Calculated properties

Crystal	Space group	Method	r2SCAN band gap without spin-orbit coupling [eV]	experiment
tellurium dioxide	Ima2	r2SCAN	3.22	TeO2 (α, P41212): optical gap 3.75 eV
potassium orthogermanate	P-1	r2SCAN	3.51	-
CuPt-ordered InGaP2	R3m	r2SCAN	1.09	band gap 1.8 eV (spontaneously ordered sample, approximate value)
HgZnI2	Cmme	r2SCAN	2.13	-
AgScGeS3	Cmcm	r2SCAN	1.08	-
TaBr2F2	Immm	r2SCAN	2.25	-
C36H34N4O4	P-1	r2SCAN	1.41	-
Pb4Ti2Ta2O13	Imm2	r2SCAN	1.98	-
lanthanum yttrium sulfide	Pnma	r2SCAN	1.20	LaYS3 (P21/m): band gap 2.0 eV (at an unstated temperature)
C12H16NiS8	P1	r2SCAN	0.22	-
RbHg2AlSe4	I222	r2SCAN	1.49	-
BiMgInCl6	P-31c	r2SCAN	3.11	-
C4H16In2N2Sb2Se7	C2/c	r2SCAN	2.50	-
RaSeF	C2/m	r2SCAN	2.06	-
WMoTe3Se	P3m1	r2SCAN	0.40	-
SrCa(SO4)2	P-3m1	r2SCAN	5.95	-